[GGA-PBEsol] Ge2SSe, sheet, +2% uniaxial strain in its plane, at right angles to a shortest lattice vector (remark: without LO-TO splitting): maximum zone-center phonon frequency (no LO-TO splitting) = 309 1/cm
[GGA-PBEsol] Sn3N4 in P31c, #159 (remark: without LO-TO splitting): maximum zone-center phonon frequency (no LO-TO splitting) = 753 1/cm
[GGA-PBEsol] zinc-blende SiGe in F-43m, +1.6% biaxial strain in the (110) plane, other dimensions held (remark: without LO-TO splitting): maximum zone-center phonon frequency (no LO-TO splitting) = 396 1/cm [experimental value: Si0.5Ge0.5 (diamond-type random alloy, Fd-3m): highest zone-centre phonon = 490 cm⁻¹ (film, 300 K, Raman scattering)]
[PBE+D3(BJ)] Mo2Se3Te in P3m1, #156, +2.4% biaxial strain in the (0001) plane (remark: without LO-TO splitting): maximum zone-center phonon frequency (no LO-TO splitting) = 335 1/cm
[revPBE] zinc blende BiGa (remark: without LO-TO splitting): maximum zone-center phonon frequency (no LO-TO splitting) = 167 1/cm
[PET-MAD-S 1.6 (machine-learned potential)] In3La5 in P63/mcm, #193 (remark: without LO-TO splitting): maximum zone-center phonon frequency (no LO-TO splitting) = 117 1/cm
[PET-MAD-S 1.6 (machine-learned potential)] Ge5Si2C3 in Cm, #8 (remark: without LO-TO splitting): maximum zone-center phonon frequency (no LO-TO splitting) = 1043 1/cm
[MACE-MPA-0 (machine-learned potential)] AlScO3 in Cm, #8 (remark: without LO-TO splitting): maximum zone-center phonon frequency (no LO-TO splitting) = 762 1/cm
[LAK] delta-HfN (remark: without LO-TO splitting): maximum zone-center phonon frequency (no LO-TO splitting) = 488 1/cm
[MACE-MPA-0 (machine-learned potential)] Zn5Sc in P6/mmm, #191 (remark: without LO-TO splitting): maximum zone-center phonon frequency (no LO-TO splitting) = 266 1/cm
[EAM (force field)] Al3Ag in P4/mmm, #123, -3% biaxial strain in the (001) plane, other dimensions held (remark: without LO-TO splitting): maximum zone-center phonon frequency (no LO-TO splitting) = 313 1/cm
[PET-OMat-S (machine-learned potential)] Cu3Co in P63/mmc, #194 (remark: without LO-TO splitting): maximum zone-center phonon frequency (no LO-TO splitting) = 264 1/cm